{"formula": "AlInO6Sc2", "sg": "R3, #146", "case": "+0.5% biaxial strain in the (0001) plane", "xc": "DFT (PBE)", "calculated band gap [eV]": 3.74}
{"formula": "Hg3Mg2Pt3", "sg": "Pm, #6", "xc": "PET-OMat-S (machine-learned potential)", "energy of formation [eV per atom]": -0.29}
{"formula": "AsGaInSb", "sg": "Cm, #8", "xc": "MACE-MPA-0 (machine-learned potential)", "volume [Å³ per atom]": 29.8}
{"formula": "As2Ga4P3Sb", "sg": "Cm, #8", "xc": "PBE0@PBE", "calculated smallest direct gap [eV]": 1.474}
{"formula": "Al6Mg4O12S", "sg": "I-43m, #217", "xc": "PW91", "remark": "doubtful: it includes the strain energy of another functional's geometry", "energy of formation [eV per atom]": -2.86}
{"formula": "AlInLaN3", "sg": "P3m1, #156", "xc": "DFT (PBEsol)", "remark": "without LO-TO splitting", "top optical phonon [cm⁻¹]": 575}
{"formula": "AlGaInSb3", "sg": "P3m1, #156", "xc": "DFT (PBE)", "energy of formation [eV per atom]": -0.13}
{"formula": "CoNiPt2Si4", "sg": "Pm, #6", "xc": "DFT-LDA", "remark": "doubtful: it includes the strain energy of another functional's geometry", "energy of formation [eV per atom]": -0.64}
{"formula": "MoO4Sr2", "sg": "I4/mmm, #139", "case": "on the lattice of Sr2MnO4", "xc": "DFT (PBEsol)", "mean distance to the nearest neighbour [Å]": 2.055, "mean distance from the Mo site to its 6 nearest neighbours [Å]": 1.939}
{"formula": "TiVSiGe", "sg": "Pm", "xc": "DFT (PBEsol)", "remark": "without LO-TO splitting", "top optical phonon [cm⁻¹]": 382}
{"formula": "AgCo4Rh", "sg": "P-6, #174", "case": "+1.5% biaxial strain in the (10-10) plane", "xc": "DFT (PBEsol)", "net moment [μB per atom]": 1.32}
{"formula": "ScVMo2", "sg": "P2/m", "xc": "DFT (PBEsol)", "bulk modulus [GPa]": 174}
{"formula": "In2N5Sc2Y", "sg": "I4mm, #107", "xc": "PET-MAD-S 1.6 (machine-learned potential)", "volume [Å³ per atom]": 12.6}
{"formula": "GaInS6Sc2", "sg": "Cm, #8", "xc": "DFT-LDA", "remark": "doubtful", "mean electron mass [electron masses]": 0.84}
{"formula": "ordered Sn0.5Ge0.5O", "case": "2D sheet, +2.4% uniaxial strain along a shortest lattice vector", "xc": "HSEsol", "calculated band gap [eV]": 3.78}
{"formula": "SiGe", "sg": "P63/mmc", "xc": "PET-OMat-S (machine-learned potential)", "remark": "doubtful: it relaxed to a cell whose proportions differ from the given one's by over 8%", "volume [Å³ per atom]": 18.4}
{"formula": "Bi2O2S", "sg": "I4/mmm", "case": "on the lattice of Bi2O2Se", "xc": "DFT (PBE)", "mean electron mass [electron masses]": 0.19}
{"formula": "HfN6Zr5", "sg": "P-6m2, #187", "case": "+1.2% biaxial strain in the (11-20) plane", "xc": "DFT (PBE)", "lattice constant a [Å]": 3.209, "lattice constant c [Å]": 16.67, "density [g/cm³]": 8.101, "mean distance to the nearest neighbour [Å]": 2.296, "shortest distance from N to its first shell of neighbours [Å]": 2.281, "longest distance from N to its first shell of neighbours [Å]": 2.338}
{"formula": "NdFe5P3", "sg": "Cmcm", "xc": "DFT (PBE)", "lattice constant a [Å]": 3.739, "lattice constant b [Å]": 11.90, "lattice constant c [Å]": 10.84}
{"formula": "ordered Mg0.25Zn0.75O", "sg": "P3m1, #156", "case": "+2% uniaxial strain along [0001]", "xc": "DFT (PBEsol)", "remark": "doubtful: the differences between the cells may be largely numerical noise or rounding", "mean electron mass [electron masses]": 0.19}
{"formula": "RuCo", "sg": "R-3m", "xc": "DFT (PBEsol)", "remark": "not the ground state; doubtful", "net moment [μB per atom]": 0.44}
{"formula": "HfWO4", "sg": "Pc", "case": "+6.75% shear strain between [001] and [010]", "xc": "DFT (r2SCAN)", "mean distance to the nearest neighbour [Å]": 2.031, "shortest distance from W to its first shell of neighbours [Å]": 1.953, "longest distance from W to its first shell of neighbours [Å]": 2.232}
{"formula": "Hg3S2Se", "sg": "I-4m2, #119", "xc": "DFT (PBEsol)", "remark": "doubtful", "shear modulus (Hill average) [GPa]": 14.08, "Young's modulus (Hill average) [GPa]": 39.03, "elastic constant C11 [GPa]": 82.99, "elastic constant C12 [GPa]": 36.85, "elastic constant C13 [GPa]": 51.96, "elastic constant C33 [GPa]": 66.78}
{"formula": "rock-salt ScN", "sg": "Fm-3m", "xc": "DFT (PBE)", "bulk modulus [GPa]": 199, "experimental value": "bulk modulus 221 GPa (powder, synchrotron XRD in a diamond anvil cell to 53.9 GPa)"}